First-principles data

## Ir2TlPb2 (#164)
DFT-r2SCAN results
electronic density of states at the Fermi level N(EF): 0.316 states/eV per atom

## cubic BaTiO3 (Pm-3m), -4.5% biaxial strain in the (001) plane, other dimensions held
DFT-PBE results
calculated bandgap energy: 1.7 eV
observed: unstrained BaTiO3 (Pm-3m): band gap 3.41 eV (thermal gap from high-temperature equilibrium conductivity (above 600 C), conductivity minimum vs PO2)

## ordered BiSbS1.5Se1.5 (#160)
PET-OMat-S+D3(BJ) (machine-learned potential) results
formation enthalpy: -0.4 eV/atom

## MnCoPtPd (#25)
DFT-PBEsol results
calculated bandgap energy: 0.0 eV

## Fe3Au3O8 (R32)
DFT-PBE results
remark: doubtful
mean atomic volume: 13 Å³ per atom

## SnSi2O6 (C2), at 1.5 GPa
DFT-PBE results
calculated lowest direct bandgap: 3.498 eV

## CsCuO2 (#63), +1.5% biaxial strain in the (001) plane, other dimensions held
DFT-PBEsol results
lowest zone-centre optic mode frequency (negative when imaginary): 51.47 cm^-1

## ordered Ga0.75Al0.25N (#215)
DFT-PBEsol results
lowest zone-centre optic mode frequency (negative when imaginary): 189.1 cm^-1

## ordered PdGe0.5Si0.5 (#11), +1.5% shear strain between [001] and [100]
DFT-r2SCAN results
average nearest-neighbour interatomic distance: 2.463 Å
d_min(Pd–first shell): 2.440 Å
distance from palladium to the furthest atom in its first coordination sphere: 3.102 Å

## K3CO3F (R-3c), +2% biaxial strain in the (10-10) plane
DFT-PBE results
mean atomic volume: 17 Å³ per atom
observed: unstrained K3CO3F (R-3c): volume 16.27 Å³/atom (diffraction)

## Sr2GaMnO5F (#47)
DFT-PBEsol results
remark: not the ground state
distance from strontium to the furthest atom in its first coordination sphere: 2.806 Å

## Gd2O3 (#115)
DFT-r2SCAN results
remark: doubtful: it includes the strain energy of another functional's geometry
energy relative to the C2/m phase: 213.9 meV atom⁻¹

## L12 Ni3Mn (Pm-3m)
DFT (LDA) results
total magnetic moment per atom: 1.0 μB/atom
observed: saturation moment per atom 1.015 μB (ordered, annealed 3 weeks at 470 C, extrapolated to infinite field and 0 K, specific magnetization)

## PrAuSn (#194)
PET-OMat-S (machine-learned potential) results
formation enthalpy: -0.8 eV/atom

## α-GeTe
PET-OMat-S (machine-learned potential) results
single-crystal elastic constant C44: 23.72 GPa
Poisson's ratio (Voigt–Reuss–Hill average): 0.228
polycrystalline longitudinal elastic wave velocity vl: 3.071 km s⁻¹
transverse wave speed cT in a polycrystalline solid: 1.822 km s⁻¹
ΘD (elastic): 197.0 K
observed: Poisson's ratio 0.27 (resonant ultrasound spectroscopy at room temperature), longitudinal speed of sound 3.3 km/s (polycrystal, resonant ultrasound spectroscopy), transverse speed of sound 1.8 km/s (polycrystal, resonant ultrasound spectroscopy), Debye temperature 166 K (calorimetric, low-temperature limit)

## Si2GeN4 (#11), +2.4% biaxial strain in the (100) plane
HSE06@PBE results
calculated lowest direct bandgap: 4.948 eV

## Ni2Ag2CdGe (#187)
DFT-PBE results
mean atomic volume: 15 Å³ per atom

## TaSi (Cmmm)
DFT (LDA) results
density of electronic states g(E) within roughly 0.2 eV on either side of the Fermi level: 0.408 states/eV per atom
mean carrier speed at the Fermi energy: 8.366 10⁵ m/s
polycrystalline shear modulus in the Voigt-Reuss-Hill approximation: 92.68 GPa
isotropic Young's modulus in the Voigt–Reuss–Hill (VRH) scheme: 240.6 GPa
Poisson's ratio (Voigt–Reuss–Hill average): 0.298
polycrystalline longitudinal elastic wave velocity vl: 5.310 km s⁻¹

## Sc3Al2N5 (R-3m), -1.5% biaxial strain in the (0001) plane
DFT-PBE results
calculated lowest direct bandgap: 1.158 eV

## ordered Rb0.5K0.5Cl (#123), -2.4% uniaxial strain along [001]
DFT-PBE results
lowest zone-centre optic mode frequency (negative when imaginary): 29.39 cm^-1
one-third of the trace of the high-frequency dielectric tensor: 2.595
n_avg (long-wavelength limit, mean over directions): 1.611
linear birefringence (e-ray index minus o-ray index): -0.003

## moganite (SiO2), +2% uniaxial strain along [001], other dimensions held
DFT-r2SCAN results
average nearest-neighbour interatomic distance: 1.612 Å
d_min(Si–first shell): 1.611 Å
distance from silicon to the furthest atom in its first coordination sphere: 1.622 Å

## SnSi5 (#119)
GFN1-xTB (tight binding) results
K0: 81 GPa

## ordered Sn0.75Ge0.25O (#8), at 1 GPa
rVV10 results
mean atomic volume: 17 Å³ per atom

## TiPtSi (Pnma), on the lattice of ZrPtSi
DFT-PBEsol results
density of electronic states g(E) within roughly 0.4 eV on either side of the Fermi level: 0.580 states/eV per atom